Simulation summary

TlSnBi (P3m1)
functional: PET-OMAD-S (machine-learned potential)
mean atomic volume: 28.6 Å³ per atom

ZnCoFeSi (P4/mmm), 1/1 superlattice
functional: PBEsol
mean atomic volume: 10.8 Å³ per atom

antiperovskite SnSr3O (Pm-3m)
functional: N12
mean atomic volume: 26.5 Å³ per atom

Al2Ti2N (R-3m)
functional: PBEsol
mean atomic volume: 14.2 Å³ per atom

PtNiLa2Ge4 (Amm2), 1/1 superlattice
functional: HSEsol
mean atomic volume: 19.5 Å³ per atom

CoIr2Mn (P4/mmm)
functional: r2SCAN+rVV10
remark: doubtful
mean atomic volume: 13.1 Å³ per atom

scandium antimonide (P6_3/mmc)
functional: PBEsol
mean atomic volume: 24.8 Å³ per atom
experiment: ScSb (Fm-3m): volume = 25.14 Å³/atom (diffraction)

NbCo2Ga (Fm-3m)
functional: MACE-MPA-0 (machine-learned potential)
mean atomic volume: 13.1 Å³ per atom
experiment: volume = 13.17 Å³/atom (diffraction)

AuPd (Pm-3m), 1/1 superlattice
functional: r2SCAN-L
mean atomic volume: 16.7 Å³ per atom

Pd4Ni3Mo (P-4m2)
functional: PET-OMat-S (machine-learned potential)
mean atomic volume: 13.7 Å³ per atom

Al2Cu2Ni2ZrHf (P-3m1), 2/2 superlattice
functional: r2SCAN+rVV10
mean atomic volume: 14.6 Å³ per atom

Ni2Mn2Pt (P4/m), 1/1 superlattice
functional: PET-OMat-S (machine-learned potential)
mean atomic volume: 12.9 Å³ per atom

Ir2CoNi (I-4m2)
functional: PBEsol
mean atomic volume: 12.2 Å³ per atom

W2TiN (P4/nmm)
functional: PBEsol
mean atomic volume: 12.7 Å³ per atom

Hg2ZnCdS4 (Pm), 2 + 2 superlattice
functional: Stillinger-Weber (force field)
mean atomic volume: 23.6 Å³ per atom

zircon-type scandium vanadate (I4_1/amd)
functional: HSE06
mean atomic volume: 11.7 Å³ per atom
experiment: volume = 11.79 Å³/atom (296 K, diffraction)

Co3NiCa4 (Pmm2)
functional: MACE-MPA-0 (machine-learned potential)
mean atomic volume: 22.7 Å³ per atom

IrPdTi2SiGe (Pm), 1/1 superlattice
functional: HSE06
mean atomic volume: 14.8 Å³ per atom

Zn3Ir3Co2 (Pmmn), 2 + 2 superlattice
functional: MACE-MPA-0 (machine-learned potential)
mean atomic volume: 13.4 Å³ per atom

TiTa (P-6m2), 3/3 superlattice
functional: vdW-DF3-opt1
mean atomic volume: 17.5 Å³ per atom

In3AgLa (I4mm)
functional: vdW-DF3-opt1
mean atomic volume: 25.0 Å³ per atom

B11 AuTi
functional: PBEsol
mean atomic volume: 16.4 Å³ per atom
experiment: AuTi (Pm-3m): volume = 17.23 Å³/atom (diffraction)

Sr2MgGa7 (P-4m2)
functional: PBEsol
mean atomic volume: 21.3 Å³ per atom

GaZnLiRh (P-1), 2/2 superlattice
functional: r²SCAN
mean atomic volume: 13.8 Å³ per atom

AlPd2 (I4/mcm)
functional: PBEsol
mean atomic volume: 14.5 Å³ per atom

MgSiAsP (P-4), 2 + 2 superlattice
functional: PBEsol
mean atomic volume: 22.0 Å³ per atom

AuCoCaSiGe (Imm2), 3/3 superlattice
functional: PBEsol
mean atomic volume: 17.1 Å³ per atom

PtGe2 (Pnnm)
functional: SG4
mean atomic volume: 17.3 Å³ per atom
experiment: volume = 17.39 Å³/atom (diffraction)

Co2FeAl (Fm-3m)
functional: PBEsol
mean atomic volume: 11.1 Å³ per atom

InPdNiCoSb (Pmc2_1), 2/2 superlattice
functional: PET-OMat-S (machine-learned potential)
mean atomic volume: 16.8 Å³ per atom

orthorhombic CuSrO2
functional: MACE-MPA-0 (machine-learned potential)
mean atomic volume: 14.7 Å³ per atom

Ir2Pb3 (P-3m1)
functional: PET-OMAD-S (machine-learned potential)
mean atomic volume: 22.0 Å³ per atom